InKS<sub>3</sub> in Cmc2<sub>1</sub> was studied in r²SCAN, where its mean atomic volume equals 27 Å³ per atom.
Within optB88-vdW, Co<sub>2</sub>GeSn<sub>2</sub> in P-3m1 is found to have a mean atomic volume of 17 Å³ per atom.
Within TM, SrNiSi3 in Fmm2 is found to have a density of states within about 0.4 eV of the Fermi energy of 0.312 states/eV per atom.
Experiment gives YPO4 (I41/amd) an optical gap of 8.55 eV (powder, 7 K, exciton peak in VUV luminescence excitation spectrum). Within GW (G₀W₀@r²SCAN), xenotime YPO4 in I41/amd is found to have a calculated band-gap energy of 8.7 eV.
Within RPA@r²SCAN, Ta3Nb2 in R-3m is found to have a formation energy of 0.0 eV atom⁻¹.
Ta2Mo3W in Cmmm was studied in r²SCAN, where its mean separation ⟨d⟩ between molybdenum and its 8 closest neighbors equals 2.769 Å.
Ag2HgSnS2Se2 in Fmm2 (+1.2% biaxial strain in the (001) plane) was studied in GGA-PBEsol, where its energy relative to the unstrained structure equals 0.965 meV per atom and its avg. in-plane stress (+ = tension) equals 0.501 GPa.
Within WC, GaAl2P2As in P3m1 is found to have a calculated minimum direct band gap of 1.506 eV.
When BNbO4 (I41/amd) is measured, the volume is 8.81 Å³/atom (diffraction). Within AM05, BNbO<sub>4</sub> in I-4 is found to have a mean atomic volume of 18 Å³ per atom.
Within HSE, Cl<sub>6</sub>HgInTl in P312 is found to have a calculated band-gap energy of 3.8 eV.
Ti3MoC3N in R3m was studied in rev-vdW-DF2, where its density of states within about 0.2 eV of the Fermi energy equals 0.391 states/eV per atom.
Experiment gives Ag2CdSe4Sn (orthorhombic, Cmc21) a formation enthalpy of -300.8 kJ/mol, or -0.3897 eV/atom (298 K, EMF). Within LDA, Ag<sub>2</sub>CdSe<sub>4</sub>Sn in Pm is found to have a formation energy of -0.2 eV atom⁻¹.
Within GGA-PBEsol, Cd<sub>3</sub>PbSe<sub>2</sub>Te<sub>2</sub> in Amm2 is found to have a wavenumber of the lowest-lying optical phonon at the Brillouin zone centre (negative if imaginary) of 19.37 cm^-1.
C<sub>2</sub>SiZr in P6<sub>3</sub>mc was studied in LDA, where its average electron effective mass equals 0.47 m_e.
Al<sub>3</sub>Mg<sub>3</sub>RhSi<sub>2</sub> in P-62m was studied in LDA, where its density of states within about 0.2 eV of the Fermi energy equals 0.377 states/eV per atom.
CsHO in Cmc21 (-1.5% biaxial strain in the (001) plane) was studied in LDA, where its energy relative to the unstrained structure equals 1.168 meV per atom and its avg. in-plane stress (+ = tension) equals -0.767 GPa.
Al<sub>5</sub>N<sub>2</sub>P<sub>3</sub> in R3m was studied in r²SCAN (remark: doubtful: the gap is so narrow that the bands may be inverted), where its average electron effective mass equals 0.20 m_e.
Within PBEsol+D3(BJ), HI<sub>2</sub>K in I4/mcm is found to have a wavenumber of the lowest-lying optical phonon at the Brillouin zone centre (negative if imaginary) of 27.28 cm^-1.
Al<sub>3</sub>InO<sub>4</sub> in Amm2 was studied in r²SCAN, where its mean atomic volume equals 14 Å³ per atom.
Within SCAN, ReV<sub>2</sub> in P-3m1 is found to have a density of states within about 0.2 eV of the Fermi energy of 0.606 states/eV per atom and an average band velocity magnitude at E<sub>F</sub> of 4.974 10⁵ m/s.
Within GGA-PBEsol, C<sub>4</sub>HfSiTi<sub>2</sub> in P3m1 is found to have a Debye temperature (elastic) of 448.1 K.
Ca<sub>2</sub>Se<sub>3</sub> in I4<sub>1</sub>md was studied in r²SCAN, where its formation energy equals -1.7 eV atom⁻¹.
Within B1WC, Cl<sub>6</sub>Rb<sub>2</sub>S in Fm-3m (-0.5% [111] uniaxial strain) is found to have a calculated band-gap energy of 3.0 eV.
Within r²SCAN, InGa3PBi3 in Pmm2 (on the lattice of InGa3PSb3) is found to have a density of states within about 0.2 eV of the Fermi energy of 0.067 states/eV per atom.